At the DFT (r2SCAN) level, monoclinic SrAl2O4 in P2_1, monoclinic shows an incompressibility of 87 GPa. At the r2SCAN+rVV10 level, orthorhombic SnGeO4 in Cmmm, orthorhombic shows an incompressibility of 236 GPa. At the DFT (r2SCAN) level, orthorhombic Pd2B in Pnnm, orthorhombic shows a volume per atom of 12.7 Å3/atom. In the lab, Pd2B (Pnnm) shows a volume of 12.47 Å³/atom (diffraction). According to r2SCAN+rVV10, monoclinic LiCdInSe3 in Cm, monoclinic has a shear modulus of 14 GPa and an E-modulus of 38 GPa. At the DFT (r2SCAN) level, Ba3InAs3 in Pnma shows a magnetization M of 0.00 μB per atom. At the G₀W₀@r2SCAN (with r2SCAN's spin-orbit coupling added) level, monoclinic Zn3PI2Br in Pm, monoclinic shows a computed lowest direct G₀W₀ quasiparticle gap including SOC of 3.04 eV and a computed direct QP gap minus fundamental QP gap (G_0W_0, SOC included) of 0.00 eV. According to DFT (r2SCAN), orthorhombic HfTa2C2 in Immm, orthorhombic has an incompressibility of 229 GPa. According to DFT (r2SCAN), Mg2SbN in P63/mmc has a crystallographic density D_x of 4.61 g/cc, an energy relative to competing phases of 41 meV/atom, a cohesive energy of 3.35 eV atom⁻¹ and a DOS at the Fermi level of 0.09 per eV per atom.